Computed values

According to r2SCAN, YTaO<sub>4</sub> (yttrium orthotantalate) (P-4m2, no. 115) (at 10 GPa) (remark: without LO-TO splitting) has a highest optical phonon frequency at Γ of 716 1/cm. In experiments on YTaO4 (C2/c) at ambient pressure, the highest zone-centre phonon is 825 cm⁻¹ (powder, Raman at room temperature).

According to SevenNet-l3i5 (machine-learned potential), ordered Zr<sub>0.5</sub>Ti<sub>0.5</sub>NiGe<sub>2</sub> (P4mm, no. 99) (remark: without LO-TO splitting) has a highest optical phonon frequency at Γ of 278 1/cm.

At the PET-OMat-S (machine-learned potential) level, AgIn<sub>2</sub>AsSe<sub>2</sub> (I-4m2, no. 119) (remark: without LO-TO splitting) shows a highest optical phonon frequency at Γ of 207 1/cm.

According to r2SCAN, CdHg2S2Se (R3m) (remark: without LO-TO splitting) has a highest optical phonon frequency at Γ of 281 1/cm.